How well do first-principles methods describe hexagonal DyH3O3?

Lattice constant c. Calculations give 3.555 Å with PBE. Measurements give 3.577 Å.

Density. Calculations give 6.01 g/cm³ with r²SCAN+rVV10, 5.93 g/cm³ with r2SCAN, 5.649 g/cm³ with PBE and 5.96 g/cm³ with r²SCANh. In the lab it is 5.86 g/cm³ and 5780 kg/m³, or 5.78 g/cm³ (hexagonal).

Highest zone-center phonon (calculated without LO-TO splitting). Calculations give 3797 cm⁻¹ with r2SCAN and 3852 cm⁻¹ with r²SCANh. In the lab it is 3600 cm⁻¹ (powder, Raman).